DFT results

Calculations on Bi6WO12 (R-3) (temperature: 300) with r²SCAN+rVV10 yield a lattice thermal conductivity along the c axis at 300 K (BTE, r2SCAN) of 2.49 W/(m·K).
Calculations on tetragonal MgPtTeO6 (P42nm, No. 102) (temperature: 300) with DFT-r2SCAN yield a lattice thermal conductivity along the c axis at 300 K (BTE, r2SCAN) of 34.91 W/(m·K).
Calculations on orthorhombic MgZn2As2 (Ibca, No. 73) with DFT-r2SCAN yield a lattice thermal conductivity along the c axis at 300 K (BTE, r2SCAN) of 1.50 W/(m·K).
Calculations on KNaLiP7 (P-1) (temperature: 300) with DFT-r2SCAN yield a lattice thermal conductivity along the c axis at 300 K (BTE, r2SCAN) of 0.82 W/(m·K).
With DFT-r2SCAN, we obtain for AcAlO3 (Pm-3m) (temperature: 300) a lattice thermal conductivity along the c axis at 300 K (BTE, r2SCAN) of 15.78 W/(m·K).
With DFT-r2SCAN, we obtain for RaPo (Fm-3m) (temperature: 300) a lattice thermal conductivity along the c axis at 300 K (BTE, r2SCAN) of 5.05 W/(m·K).
Calculations on orthorhombic AgB3O5 (Pna21, No. 33) (temperature: 300) with DFT-r2SCAN yield a lattice thermal conductivity along the c axis at 300 K (BTE, r2SCAN) of 1.41 W/(m·K).
With DFT-r2SCAN, we obtain for Zn2AsN3 (Cmc21) (temperature: 300) a lattice thermal conductivity along the c axis at 300 K (BTE, r2SCAN) of 40.25 W/(m·K).
Calculations on K4SnO4 (P-1) (temperature: 300) with DFT-r2SCAN yield a lattice thermal conductivity along the c axis at 300 K (BTE, r2SCAN) of 1.19 W/(m·K).
With DFT-r2SCAN, we obtain for tetragonal AlBN2 (P-4m2, No. 115) (temperature: 300, grain: 20) a lattice thermal conductivity along the c axis at 300 K (BTE, r2SCAN) of 76.75 W/(m·K).
Calculations on wurtzite GeSi (P63mc, No. 186) (temperature: 300) with DFT-r2SCAN yield a lattice thermal conductivity along the c axis at 300 K (BTE, r2SCAN) of 98.48 W/(m·K) and a r2SCAN gain in phonon thermal conductivity at 300 K with all elements monoisotopic of 42.0 %.
With DFT-r2SCAN, we obtain for CsDySb2Te5 (Pnma) (temperature: 300) a lattice thermal conductivity along the c axis at 300 K (BTE, r2SCAN) of 0.24 W/(m·K).
Calculations on rhombohedral Cs5InPb8 (R-3m, No. 166) (temperature: 300) with r²SCAN+rVV10 yield a lattice thermal conductivity along the c axis at 300 K (BTE, r2SCAN) of 0.19 W/(m·K).
Calculations on triclinic CuAu3O6 (P1, No. 1) (temperature: 300) with DFT-r2SCAN yield a lattice thermal conductivity along the c axis at 300 K (BTE, r2SCAN) of 33.46 W/(m·K).
Calculations on tetragonal CuZn2AlTe4 (I-4, No. 82) (temperature: 300) with DFT-r2SCAN yield a lattice thermal conductivity along the c axis at 300 K (BTE, r2SCAN) of 10.91 W/(m·K).
With r²SCAN+rVV10, we obtain for rhombohedral RbHg3Cd3GeAs3S12 (R3, No. 146) (temperature: 300) a lattice thermal conductivity along the c axis at 300 K (BTE, r2SCAN) of 0.42 W/(m·K).
With DFT-r2SCAN, we obtain for orthorhombic ZrSnO4 (Pmmm, No. 47) (temperature: 300, grain: 20) a lattice thermal conductivity along the c axis at 300 K (BTE, r2SCAN) of 31.03 W/(m·K).
Calculations on tetragonal Zn2GeS4 (I-42m, No. 121) (temperature: 300) with DFT-r2SCAN yield a lattice thermal conductivity along the c axis at 300 K (BTE, r2SCAN) of 16.68 W/(m·K).
Calculations on trigonal MoSiP3 (P-3m1, No. 164) (temperature: 300) with r²SCAN+rVV10 yield a lattice thermal conductivity along the c axis at 300 K (BTE, r2SCAN) of 2.12 W/(m·K).
With DFT-r2SCAN, we obtain for calcite-type ScBO3 (temperature: 300) a lattice thermal conductivity along the c axis at 300 K (BTE, r2SCAN) of 17.13 W/(m·K) and a ratio of lattice thermal conductivity to coefficient of linear thermal expansion at 300 K (r2SCAN) of 3.61 MW/m. As measured, it has a thermal conductivity of 23 W/(m K) (along c, 300 K, absolute steady-state longitudinal heat flow).
Calculations on tetragonal ZnGa2SnN4 (I-42m, No. 121) (temperature: 300) with DFT-r2SCAN yield a lattice thermal conductivity along the c axis at 300 K (BTE, r2SCAN) of 73.01 W/(m·K) and a r2SCAN gain in phonon thermal conductivity at 300 K with all elements monoisotopic of 16.3 %.
With r²SCAN+rVV10, we obtain for orthorhombic MgSe2 (Pnnm, No. 58) (temperature: 300) a lattice thermal conductivity along the c axis at 300 K (BTE, r2SCAN) of 9.02 W/(m·K).
With DFT-r2SCAN, we obtain for rhombohedral MgZr(BO3)2 (R-3, No. 148) (temperature: 300) a lattice thermal conductivity along the c axis at 300 K (BTE, r2SCAN) of 7.73 W/(m·K).
With DFT-r2SCAN, we obtain for hexagonal BiTaNb2S6 (P6322, No. 182) (temperature: 300) a lattice thermal conductivity along the c axis at 300 K (BTE, r2SCAN) of 3.16 W/(m·K).
With r²SCAN+rVV10, we obtain for tetragonal MgBeSe2 (I-42d, No. 122) (temperature: 300) a lattice thermal conductivity along the c axis at 300 K (BTE, r2SCAN) of 17.01 W/(m·K).
Calculations on cubic CdS (F-43m, No. 216) (temperature: 300) with r²SCAN+rVV10 yield a lattice thermal conductivity along the c axis at 300 K (BTE, r2SCAN) of 12.83 W/(m·K). When CdS (phase not stated) is measured, the thermal conductivity is 20 W/(m K) (along c, 300 K, impurities at least 1e16 cm-3).
Calculations on CuPt-ordered InGaAs2 (R3m, No. 160) (temperature: 300) with r²SCAN+rVV10 yield a lattice thermal conductivity along the c axis at 300 K (BTE, r2SCAN) of 17.61 W/(m·K). Experiment gives In0.5Ga0.5As (alloy, F-43m) a thermal conductivity of 0.05 W/(cm K), or 5 W/(m K) (polycrystal, lattice part, minimum of the alloy series).
Calculations on hexagonal ZrCl2 (P63/mmc, No. 194) (temperature: 300) with r²SCAN+rVV10 yield a lattice thermal conductivity along the c axis at 300 K (BTE, r2SCAN) of 1.30 W/(m·K) and a gain in phonon thermal conductivity at 300 K on removing isotope scattering (r2SCAN with a dispersion correction) of 9.9 %.
With DFT-r2SCAN, we obtain for triclinic BaSiO3 (P-1, No. 2) (temperature: 300) a lattice thermal conductivity along the c axis at 300 K (BTE, r2SCAN) of 1.15 W/(m·K).
With DFT-r2SCAN, we obtain for rhombohedral CdAl4P4S (R3m, No. 160) (temperature: 300) a lattice thermal conductivity along the c axis at 300 K (BTE, r2SCAN) of 7.03 W/(m·K).
Calculations on rhombohedral CoBO3 (R-3c, No. 167) (temperature: 300) with DFT-r2SCAN yield a lattice thermal conductivity along the c axis at 300 K (BTE, r2SCAN) of 64.54 W/(m·K).
Calculations on orthorhombic BaCdZnSb2 (Pnma, No. 62) (temperature: 300) with r²SCAN+rVV10 yield a lattice thermal conductivity along the c axis at 300 K (BTE, r2SCAN) of 0.75 W/(m·K).